First-principles data

MgAg2Te2 in #164 was studied in vdW-DF3-opt2, where its bulk modulus B equals 53 GPa.
In experiments on InP (F-43m), the thermal conductivity is 68 W/(m K) (300 K, handbook value). Within r2SCAN, ZB InP is found to have an average lattice thermal conductivity at 300 K of 77.52 W/(m K) and a directionally averaged lattice thermal conductivity at 300 K without isotope scattering of 78.39 W/(m K).
Within r2SCAN, W2MoAl in Ama2 is found to have an electron-phonon resistivity at 300 K of 24.1 μΩ cm.
InAu2Sb in #166 (+1.6% uniaxial strain along [1-100]) was studied in PBEsol, where its volume equals 22.3 Å³ per atom.
Within SOGGA11, Co3Ni in #187 is found to have a net magnetic moment μ of 1.38 Bohr magnetons per atom.
Cr6PdPtN2 in #225 (+6.75% shear strain between [001] and [110]) was studied in optB88-vdW, where its density of states N(E) averaged over approximately E_F ± 0.2 eV equals 1.411 states/eV per atom and its highest spin magnetic moment among all atomic sites equals 0.007 μB.
Within r2SCAN+rVV10, W2IrNi in #47 is found to have an E_form of -0.09 eV/atom.
InAlPSb in Pmm2 (at 6 GPa) was studied in HSE03, where its computed direct band gap equals 0.879 eV.
In experiments on BaZrO3 (Pm-3m), the electronic permittivity is 4. BaZrO3 in I4/mcm was studied in AM05, where its orientationally averaged electronic relative permittivity ε_r,∞ equals 4.915, its static refractive index n(0) averaged over directions equals 2.217 and its Δn (n_e − n_o) equals 0.009.
Within PET-OMAD-S (machine-learned potential), HfAu2 in I4/mmm is found to have a volume of 17.9 Å³ per atom.
As measured, NiAl3 (Pnma) has a band gap of 0 eV (metallic, no gap). NiAl3 in Cmcm was studied in r2SCAN, where its computed band gap equals 0.00 eV.
Within LDA, SrCa2P2 in P-3m1 (remark: without LO-TO splitting) is found to have a top zone-centre optical mode of 272 1/cm.
Within r2SCAN, LuScZnIn in #139 (+3% biaxial strain in the (110) plane, other dimensions held) (remark: without LO-TO splitting) is found to have a top zone-centre optical mode of 189 1/cm.
Within r2SCAN, BeHgZnTe3 in #44 is found to have a lowest ω_opt(Γ) (< 0 if imaginary) of 28.27 1/cm, an average lattice thermal conductivity at 300 K of 2.393 W/(m K) and a directionally averaged lattice thermal conductivity at 300 K without isotope scattering of 2.433 W/(m K).
Within PBE0, InSbTe3 in P21/m is found to have a computed band gap of 1.26 eV.
Within LDA, MoSe2 in #166 is found to have a density of states N(E) averaged over approximately E_F ± 0.2 eV of 0.355 states/eV per atom and a mean Fermi speed of 3.525 10⁵ m/s.